DFT results

When ordered Zr0.5Hf0.5O2 (P-4m2, No. 115) is calculated with PW91 (remark: doubtful), the hole effective mass (harmonic mean over directions) is 1.248 m₀.

We ran PBE on HfTiS4 (Cmmm) (remark: without LO-TO splitting) and found that its highest phonon wavenumber at q = 0 (without LO–TO splitting) is 397 1/cm.

We ran PBEsol on IrCo (R-3m) (-2.4% biaxial strain in the (0001) plane) and found that its calculated VBM–CBM gap is 0.0 eV.

We ran PBE on AlIn5N6 (Cm) (remark: without LO-TO splitting) and found that its highest phonon wavenumber at q = 0 (without LO–TO splitting) is 604 1/cm.

When SrAl2Si2 (P-3m1) (-3% biaxial strain in the (0001) plane) is calculated with PBE, the density of states within about 0.2 eV of the Fermi energy is 0.131 states/eV per atom, the strain energy is 20.32 meV atom⁻¹ and the mean biaxial stress (tension positive) is -5.046 GPa.

When Fe5 Gd1 (P6/mmm, No. 191) is calculated with SevenNet-l3i5 (machine-learned potential), the average volume per atom is 15 Å^3/atom. Experimentally, it has a volume of 14.36 Å³/atom (diffraction).

We ran PBE+D3 on elpasolite K2NaAlF6 (+1.5% biaxial strain parallel to (111), zero out-of-plane strain) and found that its CBM effective mass is 0.54 m₀.

We ran PBE on Mo2 N3 W1 (P6_3/mmc, No. 194) and found that its average volume per atom is 10 Å^3/atom.

When Bi1 Sb1 Te3 (R3m, No. 160) is calculated with HSE06, the calculated minimum direct band gap is 0.344 eV.

When ordered In0.5Ga0.5P (P3m1, No. 156) is calculated with HSE06@PBE, the calculated minimum direct band gap is 1.295 eV. As measured, In0.5Ga0.5P (alloy, F-43m) has a band gap of 1.98 eV.

When As1 Cu6 Pt1 (Fm-3m, No. 225) is calculated with RPBE, the average volume per atom is 14 Å^3/atom.

When TiCl4 (P2/c) is calculated with PBE+D3(BJ), the total (electronic + ionic) dielectric constant is 7.

We ran LDA (VWN) on TaZr2W4Al (P4/mmm) and found that its calculated VBM–CBM gap is 0.0 eV.

When rhombohedral BaTiO3 (under uniaxial strain of +0.8% in the [0001] direction) is calculated with r2SCANh, the calculated VBM–CBM gap is 3.6 eV. Experimentally, unstrained BaTiO3 (tetragonal, P4mm) has a band gap of 3.3 eV.

When a sheet of Sn2NBr (+0.8% uniaxial strain in its plane, at right angles to a shortest lattice vector) is calculated with PBE, the calculated minimum direct band gap is 0.771 eV.

When t-LaVO4 ((100) plane strained biaxially by +1%) is calculated with LDA, the average volume per atom is 15 Å^3/atom. Experimentally, unstrained LaVO4 (P21/c) has a volume of 13.91 Å³/atom (diffraction).

We ran LDA on S1 Se6 Sn4 Te1 (Pm, No. 6) and found that its density of states within about 0.4 eV of the Fermi energy is 0.221 states/eV per atom.

When Al2 Ga1 O6 Sc1 (R3, No. 146) ((0001) plane strained biaxially by -0.75%) is calculated with PBEsol, the average volume per atom is 9 Å^3/atom.

We ran PW91 on rhombohedral KNbO3 (under 2 GPa) and found that its average volume per atom is 13 Å^3/atom. In experiments on KNbO3 (P4mm) at ambient pressure, the volume is 12.98 Å³/atom (diffraction).

When Hf2 O8 Si1 Sn1 (I-4m2, No. 119) ((110) plane strained biaxially by -4.5%) is calculated with PBEsol, the calculated VBM–CBM gap is 3.8 eV.

When ZnCo2Ge (Fm-3m) is calculated with PBEsol, the calculated density is 9.374 g/cm³, the mean distance to the closest neighbouring atom is 2.451 angstrom, the lattice parameter a is 5.660 angstrom and the average of the 8 shortest interatomic distances from the Zn site is 2.451 angstrom. Experimentally, ZnCo2Ge (Fm-3m) has a = 5.74 Å (MnCu2Al type).

When Ag1 Cr1 S2 (R3m, No. 160) (under uniaxial strain of +0.75% in the [1-100] direction) is calculated with SevenNet-0 (machine-learned potential), the average volume per atom is 19 Å^3/atom. In the lab, unstrained Ag1 Cr1 S2 (R3m) shows a volume of 18.11 Å³/atom (diffraction).

When O6 Pb1 Rb2 S1 Se1 (R-3m, No. 166) is calculated with PBEsol (remark: doubtful), the hole effective mass (harmonic mean over directions) is 5.243 m₀.

When Hg4S3Te (P3m1) is calculated with PET-MAD-S 1.6 (machine-learned potential), the lowest optical-branch frequency at the BZ center (negative for an imaginary mode) is 19.31 1/cm.

When ordered NiGe0.25Si0.75 (R3, No. 146) ((0001) plane strained biaxially by +1%) is calculated with MACE-MPA-0 (machine-learned potential), the average volume per atom is 12 Å^3/atom.

We ran HSE06@PBE on GaAlO3 (R-3) and found that its calculated minimum direct band gap is 5.956 eV. Experimentally, GaAlO3 (alloy, R-3c) has a band gap of 6.45 eV (film, XPS energy-loss onset).

We ran PBE on B8N7P (Cm) (-0.8% uniaxial strain along [100]) and found that its average volume per atom is 7 Å^3/atom.

When Ga1 Li1 Se2 (P-6m2, No. 187) is calculated with PBE+D3(BJ), the lowest optical-branch frequency at the BZ center (negative for an imaginary mode) is -31.79 1/cm.

We ran PBE on BiTaS4 (Cmmm) and found that its ΔEf is -0.5 eV atom⁻¹.

We ran r2SCAN+rVV10 on Cd1 O4 Sn3 (P4mm, No. 99) and found that its CBM effective mass is 0.92 m₀.

We ran r²SCAN on Ti3Hg (Pm-3m) and found that its D(EF) is 1.129 states/eV per atom.

When Si2 Ti1 V1 (Immm, No. 71) (under uniaxial strain of +2% in the [001] direction) is calculated with MACE-MPA-0 (machine-learned potential), the average volume per atom is 14 Å^3/atom.